Computed values

Q: What does rev-vdW-DF2 give for rhombohedral ordered SnSi1.5Ge0.5C2 in R3m, no. 160 (at 6 GPa)?
A: The electronic DOS in a window of about ±0.2 eV centered on the Fermi energy is 0.209 states/eV per atom.

Task: estimate the PET-MAD-S 1.6 (machine-learned potential) result for rhombohedral RuCoNi2Si8 in R3m, no. 160 (at 6 GPa).
Answer: V/N 12.8 Å³/atom

Task: estimate the PBE result for SnGeSi2O8 in P2/m (+3% uniaxial strain along [010], other dimensions held) (remark: without LO-TO splitting).
Answer: maximum zone-center phonon frequency (no LO-TO splitting) 829 1/cm

Q: What does mBJ give for tetragonal MgCr2O4 in I4_1/amd, no. 141 ((001) in-plane biaxial strain of +3%, no out-of-plane cell relaxation)?
A: The hole effective mass mh* harmonically averaged over directions is 2.622 m0 and the maximum spin magnetic moment on a single atom is 2.746 μ_B.
As measured, unstrained MgCr2O4 (I41/amd) has an ordered moment of 1.94 μB (for Cr, neutron diffraction).

Q: What does SevenNet-0 (machine-learned potential) give for tetragonal Fe2Co3Ag3 in P4mm, no. 99 (+1.2% axial strain in the [100] direction)?
A: The total energy per atom referenced to zero strain is 0.374 meV/atom and the longitudinal stress in uniaxial tension (+) or compression (−) is 0.740 GPa.

Q: What does r2SCAN give for rhombohedral ordered AlP0.75As0.25 in R3m, no. 160?
A: The hole effective mass mh* harmonically averaged over directions is 0.361 m0.

Q: What does MACE-MPA-0 (machine-learned potential) give for tetragonal Sr2TaSnO6 in P4/mmm, no. 123?
A: The V/N is 14.1 Å³/atom.

Q: What does LDA give for monoclinic ordered Mg0.5Zn0.5O in Cm, no. 8 (+1.5% axial strain in the [100] direction)?
A: The hole effective mass mh* harmonically averaged over directions is 0.798 m0, the total energy per atom referenced to zero strain is 0.994 meV/atom and the longitudinal stress in uniaxial tension (+) or compression (−) is 1.875 GPa.

Q: What does EAM (force field) give for beta-Zr (at 1 GPa)?
A: The V/N is 22.6 Å³/atom.
Experiment gives Zr (Im-3m) at ambient pressure a volume of 23.72 Å³/atom (diffraction).

Q: What does PBEsol give for orthorhombic NaScHf2O6 in Pmm2, no. 25 (at 4.5 GPa)?
A: The a-axis lattice constant is 3.937 Å, the unit-cell edge length b is 8.073 Å, the length of lattice vector c is 4.086 Å, the D_calc is 6.662 g/cm³, the mean nearest-neighbour (NN) spacing is 2.059 Å and the maximum distance from Hf to its first-shell neighbors is 2.130 Å.

Task: estimate the WC result for monoclinic ordered Sn0.5Ge0.5O2 in P2/c, no. 13 (+2% (001) biaxial strain).
Answer: V/N 11.1 Å³/atom

Task: estimate the PBE+D3 result for Ga2BAs2Sb in Cm (remark: doubtful).
Answer: electronic DOS in a window of about ±0.2 eV centered on the Fermi energy 0.043 states/eV per atom

Q: What does PBEsol give for L11 PtCo?
A: The unscreened plasma frequency along c is 5.453 eV, the ⟨ρλ⟩ (orientational average) is 6.060 10⁻¹⁶ Ω m², the in-plane ρ0 × λ (⊥ c) is 5.194 10⁻¹⁶ Ω m² and the ρλ product along [001] is 9.089 10⁻¹⁶ Ω m².

Q: What does PBE give for hexagonal SiC in P6_3mc, no. 186 ((0001) in-plane biaxial strain of +1.6%, no out-of-plane cell relaxation)?
A: The electron band mass is 0.41 m0.
In the lab, unstrained SiC (α, wurtzite, P63mc) shows an electron mass of 0.6 m_e.

Task: estimate the CHGNet 0.3.0 (machine-learned potential) result for cubic GeTe in F-43m, no. 216.
Answer: energy relative to the rock-salt phase 161.6 meV/atom

Q: What does r2SCAN give for tetragonal CdZn2S2Se in I-4m2, no. 119 (+2% axial strain in the [100] direction)?
A: The calculated lowest direct band-gap energy E_dir is 1.818 eV.

Q: What does PBE give for NaLaZr2O6 in Imm2?
A: The maximum distance from La to its first-shell neighbors is 2.468 Å.

Task: estimate the GFN1-xTB (tight binding) result for cubic Ti in Fm-3m, no. 225.
Answer: Voigt–Reuss–Hill shear modulus 61.62 GPa, E_Hill 163.0 GPa, elastic modulus C11 222.3 GPa, elastic modulus C12 118.4 GPa and elastic modulus C44 69.03 GPa
Experimentally, Ti (P63/mmc) has a shear modulus of 44 GPa and a Young's modulus of 115.7 GPa (isotropic).

Q: What does PBE give for orthorhombic CsAlSeTe in Fmmm, no. 69 (+3% axial strain in the [010] direction)?
A: The maximum distance from Cs to its first-shell neighbors is 3.913 Å and the average strain perpendicular to the loading direction is -0.674 %.

Q: What does PBEsol give for Li4AlTaO6 in Amm2 (+3% biaxial strain in the (100) plane)?
A: The a-axis lattice constant is 3.905 Å, the unit-cell edge length b is 10.64 Å, the length of lattice vector c is 6.362 Å, the D_calc is 4.168 g/cm³, the mean nearest-neighbour (NN) spacing is 1.886 Å and the shortest Li nearest-neighbour distance is 1.965 Å.

Task: estimate the PBEsol result for GaInAlN3 in Imm2.
Answer: V/N 10.2 Å³/atom

Q: What does PET-OMat-S (machine-learned potential) give for Suzuki-type Na6MnCl8?
A: The V/N is 24.2 Å³/atom.
Experiment gives Na6MnCl8 (Fm-3m) a volume of 23.59 Å³/atom (diffraction).

Q: What does rigid-ion Morse (force field) give for alpha-PbO2-type SnO2 in Pbcn (+2% biaxial strain in the (010) plane)?
A: The total energy per atom referenced to zero strain is 10.85 meV/atom and the mean in-plane stress σ∥ (positive = tensile) is 7.220 GPa.

Task: estimate the PBE result for γ-Si3N4 (remark: without LO-TO splitting).
Answer: maximum zone-center phonon frequency (no LO-TO splitting) 937 1/cm
In experiments on Si3N4 (P63/m), the highest zone-centre phonon is 1047 cm⁻¹ (Raman).